Task: estimate the r2SCAN+rVV10 result for C17H18N2O (No. 4).
Answer: electron effective mass in a direction tilted 12 degrees from the a axis 2.7 mₑ, m_e* along b 8.8 mₑ and electron effective mass at 12° from the normal to the ab plane 9.3 mₑ

Q: What does r2SCAN+U+rVV10 give for MnF3·3H2O (No. 14)?
A: The number of 2p electrons per fluorine atom in filled states is 5.6 and the DOS-weighted average of E − E_VBM over occupied F 2p states is -4.00 eV.

Task: estimate the r2SCAN meta-GGA result for CsVO3 (Pbcm).
Answer: elastic modulus c44 18.8 GPa, elastic modulus c55 10.9 GPa and elastic modulus c66 12.3 GPa

Q: What does r2SCAN meta-GGA give for V2MnB2 (P4/mbm)?
A: The average Bader volume per V atom is 8.3 Å^3, the average Bader volume per Mn atom is 11.0 Å^3 and the average Bader volume per B atom is 9.2 Å^3.

Task: estimate the r2SCAN+rVV10 result for ZnNa4P2 (No. 166).
Answer: calculated E_g^dir 1.47 eV

Task: estimate the r2SCAN meta-GGA result for Fe2MnSe4 (No. 12).
Answer: net magnetization 0.00 Bohr magnetons per atom

Task: estimate the r2SCAN meta-GGA result for PrAu2Al2 (P4/nmm).
Answer: spectral width of the indefinite-permittivity range 0.00 eV and interband ε_2 averaged over 800–2500 nm 29

Q: What does r2SCAN+rVV10 give for C18H14AuCl2PSe (No. 2)?
A: The average Au Bader charge is 0.54 e, the average C Bader charge is -0.15 e, the average P Bader charge is 2.23 e, the average H Bader charge is 0.08 e, the average Se Bader charge is -0.14 e and the average Cl Bader charge is -0.52 e.

Task: estimate the r2SCAN+rVV10 result for Cs2Sc2TiS6 (C2/m).
Answer: b-axis hole effective mass 0.43 mₑ, hole effective mass along the a axis 0.43 mₑ and m_h* (⊥ ab plane) 44 mₑ

Q: What does r2SCAN meta-GGA give for NaPr2OsO6 (P21/c)?
A: The m_h at 7° to [001] is 6.2 mₑ and the hole effective mass at 7° from the normal to the bc plane is 16 mₑ.

Q: What does r2SCAN+rVV10 give for francisite-type BiCu3O8Se2Br?
A: The net magnetization is 0.20 Bohr magnetons per atom.

Q: What does r2SCAN meta-GGA give for lithium carbide (No. 71)?
A: The K_0 is 44 GPa.
In experiments on Li2C2 (Immm), the bulk modulus is 39 GPa (powder, synchrotron XRD in a diamond anvil cell).

Q: What does r2SCAN shifted to the HSE06 gap give for SnBa2OF6 (No. 9)?
A: The optical absorption edge at 1 μm⁻¹ (direct transitions only) is 6.56 eV, the calculated onset energy in excess of the band gap E_g is 0.43 eV, the optical absorption edge at 10 μm⁻¹ (direct transitions only) is 7.96 eV, the 589 nm absorption coefficient due to k-conserving transitions is 0.00 per μm and the η_max of an ideal 0.5 μm thick solar cell (direct transitions only) is 0.0 %.

Task: estimate the r2SCAN+U result for GaMnLa2O6 (No. 14).
Answer: log-log slope of magnetic moment versus volume 0.21 and inverse volume compressibility 160 GPa

Task: estimate the r2SCAN meta-GGA result for NbTlLi6O6 (No. 166).
Answer: Li–O nearest-neighbor distance 1.96 Å, Nb–O nearest-neighbor distance 2.02 Å and Li–Tl nearest-neighbor distance 2.96 Å

Q: What does r2SCAN+U give for Nb2MnCa2O8 (No. 15)?
A: The effective mass of electrons is 9.00 mₑ.